First-principles data

tetragonal SnPbTe₂ in #123 by DFT-PBEsol -> atomic volume 32 Å³ per atom
cubic NaTh₃ in #221 by PET-OMat-S (machine-learned potential) -> atomic volume 32 Å³ per atom
cubic Cd₃PbSe₄ in #221 by optB88-vdW -> atomic volume 26 Å³ per atom
rhombohedral ScGaO₃ in #155 by DFT (r2SCAN) -> atomic volume 11 Å³ per atom
TaWSi4 in Cmmm by DFT-PBEsol -> atomic volume 14 Å³ per atom
wurtzite Si₀.₅Ge₀.₅ in #186 by DFT-PBEsol -> atomic volume 21 Å³ per atom
monoclinic InScAl₂O₆ in #8 by DFT (r2SCAN) -> atomic volume 11 Å³ per atom
β-YPS by PET-OMat-S (machine-learned potential) -> atomic volume 13 Å³ per atom; vs expt.: volume 12.92 Å³/atom (280 K, diffraction)
trigonal Ga₃Al₃As₅N in #157 by DFT-PBEsol -> atomic volume 20 Å³ per atom
Y2InN3 in Pmmm by DFT-PBEsol -> atomic volume 14 Å³ per atom
orthorhombic In₂Ga₂AlAs₅ in #44 by PET-OMAD-S (machine-learned potential) -> atomic volume 25 Å³ per atom
tetragonal ScV₄N₅ in #123 by DFT-PBE -> atomic volume 15 Å³ per atom